Benchmark for CH3N5OZn (Pbcm)

Volume. Calculations give 9.57 Å³/atom with r2SCAN+rVV10. In the lab it is 9.96 Å³/atom (293 K, diffraction).